Computed values

We ran r²SCAN on D019 V<sub>3</sub>Sn (P6<sub>3</sub>/mmc) and found that its formation energy per atom is -0.06 eV/atom. In experiments on V3Sn (cubic, Pm-3n), the formation enthalpy is -66.9 kJ/mol (298 K).
We ran HSE06 on Al3 Au1 Ge2 In3 (P-62m) (+1.2% (10-10) biaxial strain) and found that its mean atomic volume is 20.4 Å³/atom.
When Cr3Si-type trimolybdenum silicide is calculated with WC, the formation energy per atom is -0.35 eV/atom. When it is measured, the formation enthalpy is -0.3016 eV/atom (cubic).
We ran r²SCAN on Al4 Co1 Nb4 Pt3 (Pm) (uniaxially strained by -0.8% along [010]) and found that its density of states N(E) averaged over approximately E<sub>F</sub> ± 0.4 eV is 0.554 states/eV per atom, its energy relative to the unstrained structure is 0.254 meV atom⁻¹ and its uniaxial stress (tension positive) is -0.721 GPa.
When B2 Ba1 F2 O3 (P31m) (constrained to the PbB<sub>2</sub>O<sub>3</sub>F<sub>2</sub> lattice) is calculated with LDA, the calculated E<sub>g</sub>^dir is 7.678 eV.
When CaSnSb2O8 (C2/m) is calculated with SevenNet-l3i5+D3(BJ) (machine-learned potential), the incompressibility is 160 GPa.
We ran r²SCAN on Ni1 Pt1 Ta1 (C2/m) (+3% (001) biaxial strain) and found that its density of states N(E) averaged over approximately E<sub>F</sub> ± 0.4 eV is 0.474 states/eV per atom, its energy relative to the unstrained structure is 33.66 meV atom⁻¹ and its ⟨σ<sub>∥</sub>⟩ (tension positive) is 11.24 GPa.
We ran optPBE-vdW on Ge4SnSe2Te3 (R-3m) and found that its formation energy per atom is -0.18 eV/atom.
We ran AM05 on B1 Co6 Pb1 Sn1 (P4/nmm) and found that its density of states N(E) averaged over approximately E<sub>F</sub> ± 0.4 eV is 1.284 states/eV per atom, its spin polarization P close to the Fermi level is -16.98 % and its maximum local spin moment is 0.289 μ_B.
When S1 Se1 Sr1 Zn1 (R3m) is calculated with SCAN+rVV10, the mean atomic volume is 22.6 Å³/atom.
When Al2 Ga1 Pt6 Zn3 (Cmmm) is calculated with PET-OMat-S (machine-learned potential), the mean atomic volume is 14.7 Å³/atom.
When La1 N2 O1 Ta1 (Fmmm) (-0.75% (001) biaxial strain) is calculated with HSE06 (remark: doubtful), the conduction-band effective mass is 0.37 m₀.
When Co1 Ni1 Pt4 (P4/nmm) (strained +4.5% in shear between [110] and [001]) is calculated with PBEsol+DMFT, the largest screened d-shell local moment in the paramagnetic phase is 1.322 μ_B, the max. instantaneous d moment is 1.798 μ_B and the quasiparticle mass renormalisation is 2.087.
We ran MVS on phenanthrene (C<sub>14</sub>H<sub>10</sub>) (P = 6 GPa) and found that its calculated E<sub>gap</sub> is 2.69 eV.
When C<sub>10</sub>H<sub>9</sub>BrClNO<sub>2</sub> (P2<sub>1</sub>) (P = 8 GPa) is calculated with rVV10 (remark: doubtful: the cell isn't fully relaxed), the mean atomic volume is 8.5 Å³/atom. Experimentally, C10H9BrClNO2 (P21) at ambient pressure has a volume of 10.69 Å³/atom (110 K, diffraction).
We ran PBEsol on Cd2 O8 Si1 Sn2 (C2/m) and found that its mean atomic volume is 12.9 Å³/atom.
When Co6 Ir1 Pt1 Si4 (Pm) (+1% (001) biaxial strain) is calculated with r²SCAN, the total magnetic moment per atom is 0.40 μ_B/atom.
When V3Ru2Fe2 (C2/m) (spins 120° spiral) is calculated with r²SCAN, the maximum local spin moment is 2.609 μ_B.
We ran LDA on molybdenum diselenide (P-6m2) (P = 0.5 GPa) and found that its calculated E<sub>gap</sub> is 1.21 eV. As measured, MoSe2 (P-6m2) has an optical gap of 1.63 eV (film, 1 layer, 8 K, photoluminescence).
When Al2 Ga3 P2 Sb3 (I-4m2) is calculated with PBEsol, the calculated E<sub>g</sub>^dir is 0.193 eV.
When S6 Sn1 Ti1 Zr1 (R3) is calculated with HSE06+D3, the calculated E<sub>g</sub>^dir is 1.844 eV.
When C18H12ClN3O3 (P-1) (at 8 GPa) is calculated with rVV10 (remark: without LO-TO splitting), the maximum zone-center phonon frequency (no LO-TO splitting) is 3301 1/cm.
We ran r²SCAN on Ag1 Mo1 Pd4 (Pmmm) (+2.4% (010) biaxial strain) and found that its density of states N(E) averaged over approximately E<sub>F</sub> ± 0.2 eV is 0.549 states/eV per atom, its energy relative to the unstrained structure is 10.73 meV atom⁻¹ and its ⟨σ<sub>∥</sub>⟩ (tension positive) is 4.385 GPa.
We ran PBEsol on Co1 Cu1 Sn1 (I4mm) (P = 8 GPa) and found that its total magnetic moment per atom is 0.22 μ_B/atom.